SrTiO3 (Amm2), at 6 GPa; PBEsol (remark: doubtful); static dielectric constant: 316.0; vs observed: SrTiO3 (Pm-3m) at ambient pressure: static permittivity 300 (microwave)
lanthanum yttriate (#156), uniaxial [1-100] strain of -2.25%; PBE0; calculated smallest direct gap: 6.738 eV
rutile vanadium(IV) oxide; PBEsol; volume: 9.7 Å³ per atom; vs observed: volume 9.77 Å³/atom (diffraction)
ceric oxide (#141); PBEsol; shear modulus (Hill average): 19.50 GPa; Young's modulus (Hill average): 55.70 GPa; energy relative to the fluorite structure: 226.8 meV/atom; vs observed: CeO2 (Fm-3m): Young's modulus 200 GPa (ceramic, 297 K); CeO2 (cubic fluorite, Fm-3m): shear modulus 82.7 GPa (ceramic, ultrasonic shear sound speed and XRD density)
rhombohedral Sb (R-3m), at 2 GPa; r2SCAN; calculated band gap: 0.00 eV; vs observed: Sb (amorphous) at ambient pressure: band gap 0.1 eV
lanthanum lutetium oxide (#156), +2% biaxial strain parallel to (0001), zero out-of-plane strain; PBEsol; lowest optical phonon at the zone centre (negative if imaginary): 93.21 cm⁻¹; mean electronic relative permittivity: 4.748; long-wavelength refractive index (mean over directions): 2.179; birefringence (extraordinary less ordinary index): -0.027
Ge7 Pb1 (#25); PBEsol+D3(BJ); calculated band gap: 0.00 eV
NaInBr4 (P3m1), -1.5% uniaxial strain along [11-20]; SevenNet-l3i5+D3(BJ) (machine-learned potential); volume: 27.7 Å³ per atom; vs observed: unstrained NaInBr4 (P212121): volume 32.80 Å³/atom (diffraction)
ordered PbHf<sub>0.5</sub>Zr<sub>0.5</sub>O<sub>3</sub> (#225); PBE; electron effective mass: 0.28 electron masses
PbSnAs2 (P-6m2); LDA; formation energy: 0.08 eV per atom
ordered Sn<sub>0.125</sub>Ge<sub>0.125</sub>Si<sub>0.75</sub> (#38), uniaxial [010] strain of +0.8%; PBE; volume: 22.7 Å³ per atom
Co1 Fe1 O4, sheet, biaxially strained in plane by +2%; PBE; magnetic moment: 0.50 μB per atom
ordered Sc<sub>0.5</sub>Al<sub>0.5</sub>N (#115); MACE-MPA-0+D3(BJ) (machine-learned potential); volume: 12.2 Å³ per atom
ordered Ga<sub>0.75</sub>Al<sub>0.25</sub>N (#156), +1% biaxial strain parallel to (0001), zero out-of-plane strain; GW (G₀W₀@PBEsol); calculated band gap: 3.67 eV; vs observed: Ga0.75Al0.25N (alloy, P63mc): band gap 3.95 eV (film, 106 nm, 300 K, spectroscopic ellipsometry)
magnesium orthogermanate (#164); PBE; shear modulus (Hill average): 59.10 GPa; Young's modulus (Hill average): 149.8 GPa; elastic constant C11: 160.8 GPa; elastic constant C12: 70.74 GPa; elastic constant C13: 55.04 GPa; vs observed: Mg2GeO4 (spinel, Fd-3m): shear modulus 110 GPa (single crystal, 298 K)
O6 Pb2 Sn1 Ti1 (#160); r2SCAN; hole mass (harmonic mean over directions): 0.774 m_e